DFT results

Crystal, Symmetry, Case, Method, Remark, Result, measured
InAl2GaO6, "R3, No. 146", +3% biaxial strain in the (0001) plane, PBE+D3, -, calculated Eg^dir 2.378 eV, -
K2TaNbO6, P4/mmm, at 8 GPa, GGA-PBEsol, doubtful, electron band mass 0.39 m0, -
Ni6Al7In2, "R3, No. 146", -2.4% uniaxial strain along [1-100], GGA-PBE, -, calculated electronic band gap 0.00 eV, -
Sr2TiSnO6, "P4/mmm, No. 123", -, LAK, -, average volume per atom 12.9 Å3/atom, -
CaC2-type SrC2, -, -, CHGNet 0.3.0 (machine-learned potential), without LO-TO splitting, top zone-centre optical mode 1773 cm^-1, highest zone-centre phonon = 1850 cm⁻¹ (powder)
TaTiCN, "R3m, No. 160", -, GGA-PBEsol, -, N(E) within ~0.2 eV of EF 0.324 states/eV per atom; Fermi-surface average of vF 6.829 10⁵ m/s, -
rhombohedral perovskite CsGeBr3, -, -, GGA-PBEsol, -, elastic stiffness coefficient c33 24.25 GPa; elastic stiffness coefficient c44 13.21 GPa; ν (Hill average) 0.214; polycrystalline longitudinal sound velocity 2.671 km s⁻¹; transverse elastic wave velocity in the polycrystal 1.612 km s⁻¹; Debye temperature from elastic constants 165.4 K, -
RbInCu2O4, Amm2, -, GGA-PBE, doubtful: it includes the strain energy of another functional's geometry, formation energy -0.69 eV per atom, -
ordered Si0.5Ge0.5, "Pmma, No. 51", -, GGA-PBEsol, -, average volume per atom 21.4 Å3/atom, -
ordered W0.5Mo0.5S2, "R3m, No. 160", "+3% uniaxial strain along [11-20], other dimensions held", vdW-DF-C09, -, calculated Eg^dir 1.433 eV, "unstrained W0.5Mo0.5S2 (alloy, P63/mmc): smallest direct gap = 1.85 eV (photoluminescence)"
Pb3HfTi2O9, "P-3m1, No. 164", -3% biaxial strain in the (10-10) plane, GGA-PBE, -, energy difference ΔE with respect to the unstrained lattice 19.40 meV/atom; ⟨σ∥⟩ (tension positive) -7.955 GPa, -
Tl3AsSe2S, "Cm, No. 8", "+2.25% biaxial strain in the (001) plane, other dimensions held", GGA-PBEsol, -, calculated Eg^dir 0.444 eV, -
K5NaTe3, "P-62m, No. 189", -, SevenNet-0 (machine-learned potential), -, lowest optical phonon frequency at Γ (imaginary shown as negative) 28.33 cm^-1, -
Cu2CdTiSe4, I-42m, -, SevenNet-l3i5 (machine-learned potential), -, lowest optical phonon frequency at Γ (imaginary shown as negative) 40.42 cm^-1, -
Zr2FeIr5B2, "P4/mbm, No. 127", -, GGA-PBE, -, formation energy -0.66 eV per atom, -
PbO, "Cmce, No. 64", -, rev-vdW-DF2, -, average volume per atom 19.1 Å3/atom, "PbO (P4/nmm): volume = 19.63 Å³/atom (78 K, diffraction)"
ScCu2InO4, "P-3m1, No. 164", +1% biaxial strain in the (0001) plane, DFT-LDA, -, energy difference ΔE with respect to the unstrained lattice 1.506 meV/atom; ⟨σ∥⟩ (tension positive) 2.122 GPa, -
SnSSe, -, "free-standing 2D crystal, +2.25% uniaxial strain in its plane, at right angles to a shortest lattice vector", GGA-PBE, -, in-plane strain perpendicular to the loading direction -0.497 %, -
ordered WS1.5Se0.5, -, "free-standing 2D crystal, +1.5% uniaxial strain along a shortest lattice vector", HSE06@PBE, -, calculated Eg^dir 2.411 eV, -
TaCrRu2N4, P3m1, -, SevenNet-l3i5 (machine-learned potential), -, lowest optical phonon frequency at Γ (imaginary shown as negative) -108.8 cm^-1, -
Co2RuSi6, P-3m1, -, GGA-PBEsol, -, formation energy -0.50 eV per atom, -
rock-salt CaS, "Fm-3m, No. 225", -, LDA (VWN), -, calculated Eg^dir 2.854 eV, smallest direct gap = 5.3 eV
ordered NaCl0.8Br0.2, "R-3m, No. 166", -, DFT-LDA, -, average volume per atom 21.5 Å3/atom, -
ordered CdS0.5Se0.5, "P3m1, No. 156", -, PET-OMat-S (machine-learned potential), -, elastic stiffness coefficient c44 14.25 GPa; ν (Hill average) 0.351; polycrystalline longitudinal sound velocity 3.748 km s⁻¹; transverse elastic wave velocity in the polycrystal 1.796 km s⁻¹; Debye temperature from elastic constants 198.0 K, -
Ba2BiTaO6, "Pmm2, No. 25", -, r²SCAN+rVV10, -, calculated Eg^dir 2.594 eV, "Ba2BiTaO6 (R-3): band gap = 3.2 eV (film, 40 nm, optical absorption)"
PbCdSiTe4, R3m, -, rev-vdW-DF2, -, calculated electronic band gap 0.00 eV, -
WMoN2, P-3m1, +2% biaxial strain in the (0001) plane, PET-OMat-S (machine-learned potential), -, average volume per atom 10.4 Å3/atom, -
NbVCo3Cu3, P-4m2, -, SevenNet-l3i5 (machine-learned potential), -, elastic stiffness coefficient c44 49.30 GPa, -
L12 Pd3Pt, -, -, GGA-PBE, doubtful, Fermi-surface average of vF 2.466 10⁵ m/s, -
γ-TiCu, -, -, GGA-PBE, -, average volume per atom 14.4 Å3/atom, volume = 14.22 Å³/atom (diffraction)
YbMn2SbBi, "P3m1, No. 156", -, GGA-PBEsol, -, formation energy -0.14 eV per atom, -
Fe4AsPCl2, "P4mm, No. 99", spins alternating (100) planes, PBE+D3(BJ), -, calculated electronic band gap 0.00 eV, -